Computed values

Calculations on Sn4SSe3 [P4/mmm] with DFT-PBEsol yield a volume of 25.7 Å³ per atom.
With PET-OMAD-S (machine-learned potential), we obtain for Sn2ZnCdK4 [No. 8] a volume of 35.4 Å³ per atom.
With DFT-PBEsol, we obtain for SmScSi [I4/mmm] (+1.2% biaxial strain in the (100) plane) a volume of 23.8 Å³ per atom. Experiment gives unstrained SmScSi (I4/mmm) a volume of 23.48 Å³/atom (diffraction).
Calculations on PbAs4Se7 [No. 164] with r2SCAN+rVV10 yield a ρ_calc of 6.142 g/cm³, an avg. NN distance r_NN of 2.710 Å, a lattice parameter a of 3.851 Å, a length of lattice vector c of 22.31 Å and a mean distance between the lead site and the 6 closest atoms of 3.001 Å.
With hybrid DFT (HSE06), we obtain for KCsO8BrCl [No. 160] a calculated minimum direct band gap of 5.857 eV and a median ħω of optical transitions of 13.99 eV.
Calculations on Laves phase Bi2Rb with MACE-MPA-0 (machine-learned potential) yield an incompressibility of 29 GPa.
With DFT (r2SCAN), we obtain for NaC9H7O7 [No. 2] (-1% uniaxial strain along [001]) a volume of 10.0 Å³ per atom. Experimentally, unstrained NaC9H7O7 (P-1) has a volume of 10.08 Å³/atom (296 K, diffraction).
With DFT (r2SCAN), we obtain for Cu3Pt2Co [No. 47] (+0.5% biaxial strain in the (001) plane) a volume of 12.9 Å³ per atom.
With SevenNet-l3i5 (machine-learned potential), we obtain for Eu2STe [Pmc21] an incompressibility of 31 GPa.
Calculations on C6H14N2 [P21/c] with HSE06+D3 yield a lattice parameter a of 5.736 Å, a b of 10.79 Å, a length of lattice vector c of 5.474 Å, a ρ_calc of 1.132 g/cm³, an avg. NN distance r_NN of 1.128 Å and a β angle of the conventional unit cell of 98.66 deg.
With PET-OMat-S (machine-learned potential), we obtain for Ni4Zr3Ti [No. 47] (remark: without LO-TO splitting) an ω_max(Γ) of 247 cm^-1.
Calculations on Al4GaN2P3 [No. 160] (+0.8% biaxial strain in the (10-10) plane) with PET-MAD-S 1.6 (machine-learned potential) yield an E_strain of 1.428 meV/atom and a mean in-plane normal stress in the tension-positive convention of 1.760 GPa.
Calculations on ZrPt2In [Fm-3m] with DFT-PBEsol yield a calculated band gap of 0.00 eV.
Calculations on BiSc2SbS6 [No. 8] (on the lattice of Sc2BiSbSe6) with DFT (LDA) yield a direction-averaged hole mass m_h (harmonic mean) of 0.726 m₀.
Calculations on Cs2LiYI6 [Fm-3m] (-1% uniaxial strain along [110]) with hybrid DFT (HSE06) yield a m_e* of 0.91 m₀.
Calculations on Cd3HgSe2Te2 [Amm2] with Stillinger-Weber (force field) yield a polycrystalline shear modulus in the Voigt-Reuss-Hill approximation of 22.07 GPa, a polycrystalline Young's modulus (Hill) of 57.26 GPa, a VRH Poisson's ratio of 0.297, a longitudinal wave speed c_L in a polycrystal of 3.453 km s⁻¹, a transverse acoustic velocity v_T in polycrystalline form of 1.854 km s⁻¹ and a Debye temperature from elastic constants of 196.8 K.